DFT results

DFT-PBEsol run on HfZrSnS6 (hafnium zirconium tin sulfide) in #156 finished: density of states N(E) averaged over approximately E_F ± 0.2 eV = 0.386 states/eV per atom
MACE-MPA-0 (machine-learned potential) run on BaSrVSnO6 in #156 finished: atomic volume = 16 Å³ per atom
non-SCC DFTB (tight binding) run on SiO2 in #119, +1.5% isotropic strain within the (100) plane finished: strain energy = 3.374 meV per atom, average in-plane normal stress (+ tensile, − compressive) = 1.816 GPa
DFT-PBE run on Tl6WO6 in R-3 finished: m_e* = 0.68 m0
AM05 run on K3SbS4 in #217 (remark: doubtful: it includes the strain energy of another functional's geometry) finished: formation energy from the elements = -0.8 eV atom⁻¹
DFT (LDA) run on In-Ag-Sn compound In2Ag3Sn2 in #12, applied [100]–[010] shear of +1.5% finished: density of states N(E) averaged over approximately E_F ± 0.2 eV = 0.350 states/eV per atom
DFT-PBE run on Au-In-Bi compound Au10InBi in #5, -1.5% isotropic strain within the (100) plane finished: atomic volume = 19 Å³ per atom
DFT (LDA) run on VMoN2 (vanadium molybdenum nitride) in #123 finished: atomic volume = 9 Å³ per atom
DFT-PBE run on ordered InSb0.5P0.5 in #115 finished: formation energy from the elements = -0.1 eV atom⁻¹
PBE+D3(BJ) run on CdAsTe3 in #12, -3% isotropic strain within the (001) plane finished: calculated electronic band gap = 0.0 eV
PBE+D3(BJ) run on GaAlO3 in R-3c finished: m_e* = 0.30 m0
DFT-r2SCAN run on Th-Al compound ThAl2 in #191, ε_[0001] = -1.2%, uniaxial finished: average transverse strain = 0.307 %
LAK run on CdO in F-43m, +0.75% biaxial strain in the (001) plane finished: atomic volume = 17 Å³ per atom; vs experiment: unstrained CdO (Fm-3m): volume = 12.94 Å³/atom (diffraction)
DFT-PBE run on PbGeTi2O6 in #107 finished: atomic volume = 14 Å³ per atom
DFT-r2SCAN run on Li2PNO2 in #36, +3% isotropic strain within the (010) plane (remark: without LO-TO splitting) finished: highest Γ-point phonon frequency = 1080 cm^-1
DFT-PBEsol run on Cs2LiBiBr6 (cesium lithium bismuth bromide) in #225 finished: static dielectric constant = 16